Computed values

| crystal | space group | case | theory | remark | result | observed |
|---|---|---|---|---|---|---|
| Ag$_{4}$Nb | #87 | -1% biaxial strain parallel to (001) | GGA-PBEsol | - | minimum optical phonon frequency ω$_{min}$ at the Γ point (imaginary modes negative) 119.0 cm-1 | - |
| Al$_{2}$Zn$_{3}$S$_{5}$Se | #146 | - | MACE-MPA-0 (machine-learned potential) | - | volume 22.0 Å³/atom | - |
| 8H-zinc(II) sulfide | #186 | ε$_{biax}$ = +1.6% in the (11-20) plane, all other strains zero | r²SCAN | - | minimum optical phonon frequency ω$_{min}$ at the Γ point (imaginary modes negative) 34.03 cm-1; mean clamped-ion dielectric constant 5.422; orientationally averaged refractive index in the long-wavelength limit 2.329 | unstrained ZnS (F-43m): refractive index = 2.364 (at 600 nm, minimum deviation in a prism); unstrained ZnS (phase not stated): electronic permittivity = 5.17 |
| alpha-oxygen | #12 | under 3 GPa pressure | rVV10 | - | largest local spin magnetic moment μ$_{spin}$ 0.646 μB | - |
| CuYMgP$_{2}$ | #156 | - | GGA-PBEsol | - | c$_{44}$ 48.28 GPa; Hill-averaged Poisson ratio 0.247; longitudinal sound velocity v$_{l}$ (polycrystalline) 5.827 km s⁻¹; speed of sound (shear waves, polycrystal) 3.378 km s⁻¹; elastic Debye temperature θ$_{D}$ 422.9 K | - |
| In$_{4}$Tl$_{3}$RbSe$_{4}$ | #8 | - | GGA-PBEsol | - | E$_{form}$ -0.43 eV atom⁻¹ | - |
| PtMo$_{2}$Ti$_{3}$ | #123 | - | PET-OMat-S (machine-learned potential) | without LO-TO splitting | highest-frequency Γ mode without LO–TO splitting 273 cm-1 | - |
| CdCuAgGeS$_{4}$ | #82 | - | GGA-PBEsol | - | minimum optical phonon frequency ω$_{min}$ at the Γ point (imaginary modes negative) 44.01 cm-1; directionally averaged lattice thermal conductivity κ$_{L}$ at 300 K 2.157 W/(m K); in-plane (⊥ c) lattice thermal conductivity at 300 K 2.358 W/(m K); phonon thermal conductivity along the c-axis at 300 K 1.754 W/(m K); isotropic average of the lattice thermal conductivity tensor at 300 K in the absence of isotopic disorder 2.171 W/(m K) | - |
| In$_{4}$HgSb$_{4}$Se | #160 | - | PET-OMat-S (machine-learned potential) | - | volume 35.6 Å³/atom | - |
| In3AlAs2P2 | Pmm2 | - | r²SCAN+SOC | - | mixing enthalpy with respect to Pmm2 In$_{3}$AlP$_{4}$ and Pmm2 In$_{3}$AlAs$_{4}$ 4.536 meV/atom | - |
| TiAg2Al | Fm-3m | - | HSE | - | E$_{form}$ -0.04 eV atom⁻¹ | - |
| MnCu$_{4}$Se$_{4}$ | #121 | under 16 GPa pressure | PBEsol+SOC | - | magnetization M 0.33 μB/atom | - |
| Ag$_{4}$LiCl$_{5}$ | #87 | - | SevenNet-l3i5 (machine-learned potential) | - | polycrystalline shear modulus in the Voigt-Reuss-Hill approximation 7.46 GPa; Young's modulus E in the Hill approximation 21.00 GPa; c$_{11}$ 43.20 GPa; c$_{12}$ 30.20 GPa; c$_{13}$ 36.92 GPa; c$_{33}$ 56.83 GPa | - |
| Cd$_{2}$BaP$_{2}$ | #164 | - | GLLB-SC | - | calculated E$_{gap}$ 1.38 eV | band gap = 1.46 eV (powder, photoluminescence) |
| AgMgSe$_{2}$O$_{6}$ | #12 | [100] axis strained by +2.4%, remaining dimensions unchanged | SCAN | - | electronic density of states near the Fermi level (within about 0.2 eV) 0.234 states/eV per atom | - |
| Zn$_{2}$RuLa$_{3}$ | #123 | - | AM05 | - | calculated E$_{gap}$ 0.00 eV | - |
| Rb2AgRhH6 | P-3m1 | - | HSE | - | lattice parameter a 6.031 Å; lattice parameter c 5.343 Å; ρ 3.826 g/cm3; mean nearest-neighbour distance 1.985 Å | - |
| GaGeBi | #166 | - | HSE | - | calculated E$_{gap}$ 0.00 eV | - |
| NiAs-type barium monoxide | #194 | - | LDA | - | volume 19.3 Å³/atom | - |
| ordered Hg$_{0.5}$Zn$_{0.5}$Se$_{0.75}$S$_{0.25}$ | #5 | - | HSE | - | average bond length from S to its 4 closest atoms 2.471 Å; average bond length from Se to its 4 closest atoms 2.567 Å | - |
| SnCuAg | #44 | - | GGA-PBEsol | - | minimum optical phonon frequency ω$_{min}$ at the Γ point (imaginary modes negative) 83.75 cm-1 | - |
| CaCdAsCl | R-3m | on the lattice of CaZnAsCl | B3LYP | - | calculated smallest valence-to-conduction band gap at the same k-point 2.510 eV | - |
| InAl4P2Sb3 | R3m | at 4 GPa | TPSS | - | calculated E$_{gap}$ 0.61 eV | - |
| Ni$_{2}$TiAs$_{2}$ | #164 | - | r²SCAN | - | electronic density of states near the Fermi level (within about 0.2 eV) 0.743 states/eV per atom; Drude plasma energy ħω_p averaged over directions 4.769 eV; ω$_{p}$ (basal plane) 4.724 eV; Drude ħω_p (c-axis component) 4.858 eV; mean ρ$_{0}$ × λ over crystal directions 9.781 10⁻¹⁶ Ω m²; basal-plane ρλ 9.873 10⁻¹⁶ Ω m² | - |
| CuTaSi$_{2}$ | #129 | using the HfCuSi$_{2}$ cell parameters | r²SCAN | without LO-TO splitting | highest-frequency Γ mode without LO–TO splitting 335 cm-1 | - |
| Al$_{3}$AgZr$_{4}$ | #47 | - | r²SCAN | - | E$_{form}$ -0.36 eV atom⁻¹ | - |
| Ti$_{3}$MgN | #221 | - | LDA | - | volume 13.9 Å³/atom | - |
| ordered K$_{3}$Au$_{2}$Br$_{0.5}$Cl$_{0.5}$ | #139 | - | mBEEF | - | E$_{form}$ -0.94 eV atom⁻¹ | - |
| PbNi$_{5}$ | #155 | - | MACE-MPA-0 (machine-learned potential) | - | c$_{44}$ 42.58 GPa; Hill-averaged Poisson ratio 0.357; longitudinal sound velocity v$_{l}$ (polycrystalline) 4.483 km s⁻¹; speed of sound (shear waves, polycrystal) 2.111 km s⁻¹; elastic Debye temperature θ$_{D}$ 302.4 K | - |
| TaAsO$_{5}$ | #129 | - | LDA | - | electron band mass 0.80 m_0 | - |
| Sn$_{3}$Se$_{4}$Te$_{2}$ | #164 | - | rVV10 | doubtful: two programs disagree under rVV10 | volume 28.7 Å³/atom | - |
| RuLaSrBaO$_{6}$ | #146 | ε_[11-20] = +3%, uniaxial | PBEsol+SOC | not the ground state | largest local spin magnetic moment μ$_{spin}$ 1.931 μB; max. abs. orbital moment on a single atom 0.033 μB | - |